First-principles data

At the DD-r²SCANH level, SrCaZnAs$_2$ [Cmc2$_1$] (+1.6% equibiaxial strain in (100), other strain components zero) shows a calculated E$_{gap}$ of 1.55 eV.
According to PBEsol, Nb$_3$N$_5$ [Cmcm] has a calculated E$_{gap}$ of 0.70 eV.
At the r²SCAN+rVV10 level, Cs$_4$In$_4$PoTe$_3$ [I4mm] shows a calculated E$_{gap}$ of 0.00 eV.
At the AM05 level, Hf2Cr3Mn [R-3m] (+3.6% uniaxial strain along [11-20]) shows a calculated E$_{gap}$ of 0.00 eV.
According to HSE06@PBE, rock-salt caesium fluoride (-0.8% [001] uniaxial strain) has a calculated E$_{gap}$ of 7.38 eV. Experiment gives unstrained CsF (NaCl structure, Fm-3m) a band gap of 9.8 eV.
At the HSE06 level, Pb$_3$Sn$_2$SeTe$_4$ [I4mm] shows a calculated E$_{gap}$ of 0.50 eV.
According to PBEsol, BeZn$_2$CdTe$_4$ [P-42m] (in the BeMgZn$_2$Te$_4$ lattice) has a calculated E$_{gap}$ of 1.36 eV.
At the HSE06 level, Al1 Bi3 Ga2 [#25] (on the lattice of Ga2AlSb3) shows a calculated E$_{gap}$ of 0.00 eV.
At the PBEsol level, Zn$_5$AuCu$_2$ [I4/mmm] shows a calculated E$_{gap}$ of 0.00 eV.
According to r2SCAN, Pb3Sn3SeS5 [Cm] (+1.5% biaxial strain in the (100) plane, other dimensions held) has a calculated E$_{gap}$ of 0.84 eV.
At the CAM-B3LYP level, 2H-tungsten(IV) telluride [P6$_3$/mmc] (+0.8% (0001) biaxial strain) shows a calculated E$_{gap}$ of 3.48 eV. In the lab, WTe2 (1T') shows a band gap of 0.06 eV (monolayer, film, epitaxial, approximate, spin-orbit gap, STS and ARPES).
According to r2SCAN, YNbO$_4$ (yttrium orthoniobate) [P2/c] (at 2.5 gigapascals) has a calculated E$_{gap}$ of 3.90 eV. As measured, YNbO4 (C2/c) has an optical gap of 4.4 eV (at an unstated temperature, from Tauc plots of transmittance, on a single crystal).